Computed values

Experiment gives unstrained As (R-3m) a volume of 21.52 Å³/atom (299 K, diffraction).
Q: What does HSE06+D3(BJ) give for gray As (+4.5% uniaxial strain parallel to [11$\bar{2}$0])?
A: The volume is 20.5 Å³ per atom.

Q: What does BEEF-vdW give for Ni$_2$CuTi$_5$ in I4/mmm, No. 139?
A: The density of states within about 0.4 eV of the Fermi level is 1.546 states/eV per atom.

Task: estimate the DFT-HSE06 result for C$_{14}$H$_{18}$Br$_2$At$_2$N$_2$ in P$\bar{1}$, No. 2 (at 1.5 GPa).
Answer: volume 11.9 Å³ per atom

Q: What does r2SCAN+SOC give for BiPbAg$_4$ in F$\bar{4}$3m, No. 216?
A: The energy of formation is 0.08 eV per atom.

Task: estimate the optB88-vdW result for Au$_2$Cs$_3$I in C2/m, No. 12 (C2/m atomic arrangement).
Answer: calculated band gap 2.99 eV

Q: What does DFT-HSE06 give for Sc2GeSe4 in P-1?
A: The density is 4.674 g/cm³, the mean distance to the nearest neighbour is 2.645 Å, the lattice constant a is 7.350 Å, the lattice constant b is 7.547 Å and the lattice constant c is 7.797 Å.

Q: What does DFT-PBEsol give for Co$_4$Mn$_3$Si in I4/mmm, No. 139?
A: The volume is 10.9 Å³ per atom.

Q: What does DFT-r2SCAN give for ZnMn$_3$SeTe$_3$ in P3m1, No. 156?
A: The density is 4.832 g/cm³, the mean distance to the nearest neighbour is 2.646 Å, the lattice constant a is 4.374 Å, the lattice constant c is 14.35 Å and the mean distance from the Mn site to its 4 nearest neighbours is 2.690 Å.